Computed values

GW (G0W0@r2SCAN) predicts that a nanosheet of magnesium telluride (space group #166) (3L) has a computed smallest direct gap of 4.287 eV. In the lab, bulk MgTe (F-43m) shows a band gap of 3.6 eV.
DFT-LDA gives the (100) surface of MgTiO3 (space group P-1) (20.1 Å film) a computed smallest direct gap of 3.471 eV. In the lab, bulk MgTiO3 (geikielite, R-3) shows a band gap of 3.7 eV.
HSE06 hybrid DFT gives the (010) surface of Cs2BaCd2O4 (space group C2/m) (4.0 Å film) a computed smallest direct gap of 2.701 eV.
HSE12s gives Mg2Cd3S4Se (space group #160) a computed smallest direct gap of 2.213 eV.
HSE06+D3(BJ) predicts that a nanosheet of ordered SnSe1.5Te0.5 (space group #31) (2L) has a computed smallest direct gap of 0.554 eV.
HSEsol gives a (010) film of GaAlN2 (about 8 Å thick, with In for the outermost Ga) a computed smallest direct gap of 2.888 eV.
HISS gives the (11-20) facet of RbTlS (space group #156) (thickness t = 10.7 Å) a computed smallest direct gap of 2.456 eV.
HISS predicts that the (010) facet of Sr2Ag2ZrS5 (space group #12) (thickness t = 5.8 Å) has a computed smallest direct gap of 1.330 eV.
HSE06 hybrid DFT gives the (100) surface of CsNa2TaS4 (space group I-42m) (7.2 Å film) a computed smallest direct gap of 3.670 eV.
HISS predicts that the (11-20) facet of wurtsalt ZnZrN2 (thickness t = 6.5 Å) has a computed smallest direct gap of 3.714 eV.
r2SCAN+rVV10 predicts that the (010) surface of FeSeS (space group P21/c) (11.0 Å film) has a computed smallest direct gap of 0.600 eV.
HSE06 hybrid DFT gives Ca2PdH4 (space group #139) a computed smallest direct gap of 1.293 eV.